Calculated properties

## SnZnBa (space group P6₃/mmc, #194)
GGA-PBEsol results
cell volume per atom: 30.4 Å3/atom
experimental value: volume 31.37 Å³/atom (diffraction)

## Fe₄HfMg (space group F-43m, #216)
r2SCAN meta-GGA results
cell volume per atom: 14.2 Å3/atom

## Ba₅SSe₄ (space group Immm, #71), +0.8% uniaxial strain along [010]
GGA-PBEsol results
cell volume per atom: 34.6 Å3/atom

## TaAgO₃ (space group C2/m, #12), -0.8% biaxial strain in the (010) plane
PET-OMAD-S (machine-learned potential) results
cell volume per atom: 14.2 Å3/atom
experimental value: unstrained TaAgO3 (R3c): volume 12.10 Å³/atom (diffraction)

## Zr6PdIn (space group Pm-3)
HSE12 results
cell volume per atom: 21.4 Å3/atom

## WMgO₄ (space group P2₁/c, #14)
r2SCANh+SOC results
cell volume per atom: 26.7 Å3/atom
experimental value: WMgO4 (P2/c): volume 10.98 Å³/atom (diffraction)

## GaIr₂Mg (space group P4/mmm, #123), +1.5% biaxial strain in the (100) plane
DFT-LDA results
cell volume per atom: 14.0 Å3/atom

## antiperovskite Na₃OI
PET-MAD-S 1.6 (machine-learned potential) results
cell volume per atom: 20.3 Å3/atom